Simulation summary

[PBEsol] delafossite CuInO₂ (#166), +0.8% biaxial strain in the (11-20) plane (remark: without LO-TO splitting): ω_max(Γ) = 642 cm⁻¹; vs measured: unstrained CuInO2 (3-layer polytype, R-3m): highest zone-centre phonon = 678 cm⁻¹ (powder, Raman)